Computed values

Calculations on HfZr4S10 (I4/m) with DFT (PBE) yield an atomic volume of 20.6 Å3/atom.

Calculations on SSe3Te2Zn6 (P3m1, #156) with Stillinger-Weber (force field) yield an atomic volume of 24.3 Å3/atom.

Experimentally, RbGeI3 (Pm-3m) has a volume of 43.07 Å³/atom (diffraction). Calculations on RbGeI3 (Pm-3m) with DFT (r2SCAN) yield an atomic volume of 40.9 Å3/atom.

Experiment gives unstrained NiO (Fm-3m) a volume of 9.12 Å³/atom (diffraction). Calculations on nickel(II) oxide (NiO) (R-3m, #166) (uniaxial strain ε = +1.5% along [11-20]) with rigid-ion Morse (force field) yield an atomic volume of 9.3 Å3/atom.

Calculations on Ag2ZrWO6 (R-3) with DFT (PBE) yield an atomic volume of 12.6 Å3/atom.

Experiment gives TaN (P6/mmm) a volume of 11.28 Å³/atom (diffraction). With DFT (PBEsol), we obtain for tantalum nitride (TaN) (P63mc, #186) an atomic volume of 12.8 Å3/atom.

Measurements on CoPt (P4/mmm) find a volume of 13.34 Å³/atom (diffraction). With DFT (PBEsol), we obtain for CoPt (Pmma, #51) an atomic volume of 12.9 Å3/atom.

With DFT (PBE), we obtain for InGa2AlO6 (R3) (-2% uniaxial strain along [0001]) an atomic volume of 10.3 Å3/atom.

Calculations on Hf2Se6Ti (P-3m1, #164) with rev-vdW-DF2 yield an atomic volume of 23.7 Å3/atom.

With DFT (PBE), we obtain for ordered In0.5Ga0.5N (Cm, #8) (uniaxial strain ε = +0.8% along [100]) an atomic volume of 13.9 Å3/atom.

With DFT (r2SCAN), we obtain for FePtPd2 (Fm-3m) (at 4 GPa) an atomic volume of 14.5 Å3/atom.

With DFT (PBE), we obtain for ordered Mg0.625Zn0.375S (R3m, #160) an atomic volume of 17.6 Å3/atom.

Calculations on BaCa2F6 (P-3m1, #164) (-0.8% isotropic strain within the (0001) plane) with PET-OMAD-S+D3(BJ) (machine-learned potential) yield an atomic volume of 14.9 Å3/atom.

When unstrained Cu3Pd (Pm-3m) is measured, the volume is 12.56 Å³/atom (diffraction). With DFT (LDA), we obtain for L12 Cu3Pd (Pm-3m, #221) (-2% isotropic strain within the (001) plane) an atomic volume of 11.7 Å3/atom.

Calculations on AlO3Sb (Pm-3m, #221) with revPBE yield an atomic volume of 10.8 Å3/atom.

When FeSe (P4/nmm) at ambient pressure is measured, the volume is 19.65 Å³/atom (293 K, diffraction). With WC, we obtain for FeSe (P63/mmc) (at 3 GPa) (remark: doubtful) an atomic volume of 15.5 Å3/atom.